Calculated properties

1. Mn2 Pb1 Te8 Y1 [P4mm, #99]: r²SCAN+rVV10 volume 31.6 Å³ per atom
2. B3 F7 N2 V2 [P-6c2, #188]: r²SCAN+U+rVV10 (remark: the magnetic order is undecided) largest atomic moment 2.30 μB, magnetisation 0.00 T, lead of parallel spins over the best other order -90 meV per magnetic atom
3. Zr2Al5Si [P21/m]: r2SCAN bulk modulus 114 GPa
4. inverse spinel nickel manganite [P4122, #91]: r²SCAN+U shear modulus 58 GPa, Young's modulus 158 GPa
5. CaFe2O4-type strontium scandate: r2SCAN density 4.60 g/cm³, energy above competing phases -42 meV/atom, cohesive energy 6.68 eV/atom; vs measured: density = 4.59 g/cm³
6. vanadium dioxide [Pbcn, #60], (1 1 0) surface: r2SCAN work function 5.58 eV; vs measured: VO2 (P21/c): work function = 4.81 eV
7. Cd3 S1 Te2 [P31m, #157], carriers: both: HSE06 electron mass in HSE06, in the lightest direction 0.12 mₑ, electron mass in HSE06, in the heaviest direction 0.14 mₑ, assured density-of-states mass of the electrons in HSE06 0.13 mₑ, complexity factor of the electrons in HSE06 0.9, assured complexity factor of the electrons in HSE06 0.9, least vertical distance from the electrons' band to the next, near its edge, in HSE06 1.52 eV
8. Re5 Ta1 Te8 [P1, #1]: r²SCAN+rVV10 volume 25.3 Å³ per atom
9. aluminum antimonide [P42/mnm, #136], carriers: holes, per-atom: 0.1: r2SCAN superconducting temperature with 0.1 holes per atom in r2SCAN 0.7 K, superconducting temperature by anisotropic theory with 0.1 holes per atom in r2SCAN 0.7 K, electron-phonon coupling λ with 0.1 holes per atom in r2SCAN 0.45, logarithmic mean energy of the phonons that couple with 0.1 holes per atom in r2SCAN 11.4 meV
10. ordered PbTe0.5S0.5 [Pmn21, #31], temperature: 900, bands: hse06, carriers: holes, doping: 19: strained cells' stresses (r²SCAN) longitudinal modulus, as AMSET was given it 63 GPa
11. BP [P63/mmc], (0001) surface: r²SCAN+rVV10 ionization energy 5.34 eV
12. CuAgP4 [P21/c]: PBEsol shear modulus 41 GPa, Young's modulus 107 GPa
13. MgNb2O6 [Pbcn]: r2SCAN calculated least direct gap 4.11 eV; vs measured: optical gap = 4.2 eV (single crystal, 15 K, optical absorption edge)
14. Ca1 Nb4 O8 [Cm, #8]: r2SCAN volume 12.3 Å³ per atom
15. B2 Ir1 O6 V1 [R-3, #148], temperature: 300, grain: 50: Boltzmann equation in PET-OMat, on a structure that the potential relaxed and DFT didn't share of the lattice thermal conductivity that is tunnelling between modes at 300 K by the Boltzmann equation in a learned potential 0.70 %, share of the heat-carrying phonons' scattering that is by four-phonon collisions at 300 K by the Boltzmann equation in a learned potential 2.4 %, free path beyond which half of the heat is carried at 300 K by the Boltzmann equation in a learned potential 147.6 nm, lattice thermal conductivity along a at 300 K by the Boltzmann equation in a learned potential 44.25 W/(m K), lattice thermal conductivity along b at 300 K by the Boltzmann equation in a learned potential 44.25 W/(m K), lattice thermal conductivity along c at 300 K by the Boltzmann equation in a learned potential 28.75 W/(m K)
16. B2 Fe1 Ni3 [Fmm2, #42], (1 3 0) surface: r2SCAN surface energy 2.40 J/m²